How well do first-principles methods describe cubic NaO4Cl (F-43m)?

### Lattice constant a
| source | value | notes |
|---|---|---|
| DFT-r2SCAN | 7.253 Å | calculated |
| lab | 7.08 Å | cubic (H0_5), high-temperature phase, stable above 308 C |

### Volume
| source | value | notes |
|---|---|---|
| MACE-MPA-0 (machine-learned potential) | 16.38 Å³/atom | calculated |
| DFT-PBE | 17.13 Å³/atom | calculated |
| DFT-PBEsol | 16.15 Å³/atom | calculated |
| DFT-r2SCAN | 15.9 Å³/atom | calculated |
| lab | 15.88 Å³/atom | diffraction |